Crystal  Space group  Method  Remark  Result  experiment
B6Ba7O18Pt  R-3, No. 148  DFT (r2SCAN)  -  shear modulus 31.4 GPa; Young's modulus E 82.2 GPa; Poisson's ratio (μ) 0.31; ρ_calc 5.33 g cm⁻³; bulk modulus B 70.0 GPa; universal anisotropy 0.17  -
Na3Mn4Te6  C2/m  r2SCAN+rVV10  -  largest sphere-integrated spin magnetic moment 4.20 μ_B; altermagnetic stabilisation energy, min E_other − min E_AM -68 meV per magnetic atom  -
In8MgSn2  C2/m, No. 12  DFT (r2SCAN)  -  absorptive part of the interband relative permittivity at 0.5 eV 145; absorptive part of the interband relative permittivity at 0.75 eV 90; absorptive part of the interband relative permittivity at 1 eV 71; absorptive part of the interband relative permittivity at 1.25 eV 60; absorptive part of the interband relative permittivity at 1.5 eV 45; absorptive part of the interband relative permittivity at 2 eV 26  -
Ag3AuBa6  P21/m, No. 11  DFT (r2SCAN)  -  5p orbital population per Ba atom (occupied states) 6.0; centroid of the occupied Ba 5p PDOS (E_F = 0) -14.55 eV; 4d orbital population per Ag atom (occupied states) 9.9; centroid of the occupied Ag 4d PDOS (E_F = 0) -4.97 eV; 5d orbital population per Au atom (occupied states) 9.8; centroid of the occupied Au 5d PDOS (E_F = 0) -4.53 eV  -
Cr2GeMnS6  R3, No. 146  DFT (r2SCAN)  -  minimum Cr–S interatomic distance 2.37 Å; minimum Ge–S interatomic distance 2.39 Å; minimum Mn–S interatomic distance 2.46 Å  -
Au2Ba2Cu  C2/m, No. 12  DFT (r2SCAN)  -  abs. cross section per particle volume (small sphere in water, 400–700 nm) 31 μm²/μm³; abs. cross section per particle volume (small sphere in water, 700–1350 nm) 8.0 μm²/μm³  -
Zr3Pd2Al7  R-3m  DFT (r2SCAN)  -  absorptive part of the interband relative permittivity at 3 eV 17; absorptive part of the interband relative permittivity at 5 eV 11  -
CKN5O2  P21/c, No. 14  DFT (r2SCAN)  -  heat of formation -0.13 eV per atom  -
BiScZr2  Cmcm, No. 63  DFT (r2SCAN)  -  abs. cross section per particle volume (small sphere in water, 400–700 nm) 13 μm²/μm³; abs. cross section per particle volume (small sphere in water, 700–1350 nm) 5.8 μm²/μm³  -
KLi4NbO5  P-1, No. 2  r2SCAN with spin–orbit coupling  -  valence-band spin-splitting energy 0.00 meV; α (VB spin splitting) 0.00 eV Å; spin splitting of the conduction band 0.00 meV; spin-splitting coefficient α_CB 0.00 eV Å  -
Zr2Co5B4  Fmmm  DFT (r2SCAN)  -  DOS(E_F) 0.42 per eV per atom  -
CuS3Br  Pmna  DFT (r2SCAN)  -  electric field gradient (EFG) V_zz at copper nuclei -2.25 ×10²¹ V/m²; EFG asymmetry parameter η at the Cu site 0.37; magnitude of C_Q(Cu) 11.9 MHz; Cu NQR frequency ν_NQR (highest line) 6.11 MHz; electric field gradient (EFG) V_zz at bromine nuclei 22.3 ×10²¹ V/m²; EFG asymmetry parameter η at the Br site 0.14  -
MgNiNpO6  C2/c, No. 15  hybrid DFT (HSE06)  -  calculated band gap 2.30 eV  -
BiOS  I4/mmm, No. 139  r2SCAN+rVV10  -  n-type DOS effective mass 0.56 m₀; conduction band effective density of states N_c at room temperature 1e+19 cm⁻³; energy separation between the two lowest conduction bands 1.44 eV; effective mass (holes) 0.49 m₀; hole density-of-states effective mass 4.0 m₀; valence-band effective DOS at room temperature 2e+20 cm⁻³  -
CsS3UZn  Cmcm, No. 63  r2SCAN+rVV10  -  electric field gradient (EFG) V_zz at cesium nuclei 4.95 ×10²¹ V/m²; EFG asymmetry parameter η at the Cs site 0.67; magnitude of C_Q(Cs) 0.411 MHz; Cs NQR frequency ν_NQR (highest line) 0.084 MHz; electric field gradient (EFG) V_zz at zinc nuclei -5.09 ×10²¹ V/m²; EFG asymmetry parameter η at the Zn site 0.01  -
Ba8FRh3  R-3m, No. 166  r2SCAN+rVV10  -  average volume of barium atoms by Bader partitioning 43.3 Å3; average volume of rhodium atoms by Bader partitioning 39.2 Å3; average volume of fluorine atoms by Bader partitioning 17.5 Å3  -
AuCaSr2  Cmcm, No. 63  DFT (r2SCAN)  -  bulk modulus B 20 GPa  -
Ir6Si4Sr  P-6m2, No. 187  DFT (r2SCAN)  -  N_4d(E_F) of Sr in states/(eV·Sr atom) 0.21; N_5d(E_F) of Ir in states/(eV·Ir atom) 0.33; N_3p(E_F) of Si in states/(eV·Si atom) 0.12  -
GeTe  R-3m, No. 166  r2SCAN+rVV10  -  plasma frequency 0.54 eV; v_F,rms 3.02 ×10⁵ m/s; ρλ 559 ×10⁻¹⁶ Ω m²; ω_p,min 0.39 eV; largest intraband plasma frequency 0.59 eV; ρλ product along the best axis 479 ×10⁻¹⁶ Ω m²  -
Ag5InLa6  Cmmm, No. 65  DFT (r2SCAN)  -  bulk resistivity times mean free path along the axis where the product is largest 20.4 ×10⁻¹⁶ Ω m²  -
CrLi4NbO6  C2, No. 5  r2SCAN+U shifted to the HSE06 gap  -  absorption threshold for vertical transitions at α = 1 μm⁻¹ 4.42 eV; calculated absorption edge offset above E_g 0.15 eV; absorption threshold for vertical transitions at α = 10 μm⁻¹ 4.63 eV; α at 589 nm (direct transitions only) 0.00 per μm; theoretical maximum power conversion efficiency of a 0.5 μm thick solar cell from direct absorption 0.0 %  -
C6H13FO5  P21, No. 4  r2SCAN+rVV10  -  E_hull 197 meV per atom; atomization energy per atom 4.28 eV per atom; ρ_calc 1.64 g cm⁻³  -
RuSc8Sn2  Immm, No. 71  DFT (r2SCAN)  -  heat of formation -0.47 eV per atom  -
La2Pt9Al  Cmmm  DFT (r2SCAN)  -  V/N 18.5 A^3/atom  -
Sb2SeTe3Y6  C2/m, No. 12  r2SCAN+rVV10  -  4d orbital population per Y atom (occupied states) 2.1; centroid of the occupied Y 4d PDOS (E_F = 0) -3.38 eV; 5s orbital population per Sb atom (occupied states) 1.5; centroid of the occupied Sb 5s PDOS (E_F = 0) -10.12 eV; 5p orbital population per Sb atom (occupied states) 3.9; centroid of the occupied Sb 5p PDOS (E_F = 0) -3.17 eV  -
PbCd(BO3)2  R-3  r2SCAN shifted to the HSE06 gap  -  absorption threshold for vertical transitions at α = 1 μm⁻¹ 3.53 eV; calculated absorption edge offset above E_g 0.71 eV; absorption threshold for vertical transitions at α = 10 μm⁻¹ 4.14 eV; α at 589 nm (direct transitions only) 0.00 per μm; theoretical maximum power conversion efficiency of a 0.5 μm thick solar cell from direct absorption 0.9 %  -
AcNpSe4Tl2  P2/m, No. 10  hybrid DFT (HSE06)  -  calculated band gap 2.09 eV  -
La2Te3  Pnma  r2SCAN+rVV10 shifted to the HSE06 gap  -  long-wavelength refractive index 3.17; ε_∞ 10.0; n(589 nm) 3.43; static electronic birefringence 0.080; birefringence value (Δn) at λ = 589 nm 0.113; absorption threshold for vertical transitions at α = 1 μm⁻¹ 1.26 eV  -
Au3PSr2  Fmmm, No. 69  DFT (r2SCAN)  metallic, and in good metals electrons carry most of the heat  B/G 2.65; compressional wave velocity 3.26 km/s; shear sound velocity 1.63 km/s; mean acoustic wave velocity 1.83 km/s; T_Debye 188 K; κ_L,min 0.43 W/m·K  -
Cr2InO8Tl  C2/m, No. 12  DFT (r2SCAN)  -  6s orbital population per Tl atom (occupied states) 1.9; mean energy of the filled thallium 6s states measured from the valence band edge -1.70 eV; 6p orbital population per Tl atom (occupied states) 0.4; mean energy of the filled thallium 6p states measured from the valence band edge -2.64 eV; 5s orbital population per In atom (occupied states) 0.5; mean energy of the filled indium 5s states measured from the valence band edge -5.48 eV  -
Cs2MnSe2  Ibam, No. 72  r2SCAN+rVV10  -  V/N 35.6 A^3/atom  volume = 36.33 Å³/atom (diffraction)
SiTi2Zr  Cmcm, No. 63  DFT (r2SCAN)  -  average volume of zirconium atoms by Bader partitioning 17.9 Å3; average volume of titanium atoms by Bader partitioning 14.6 Å3; average volume of silicon atoms by Bader partitioning 23.8 Å3  -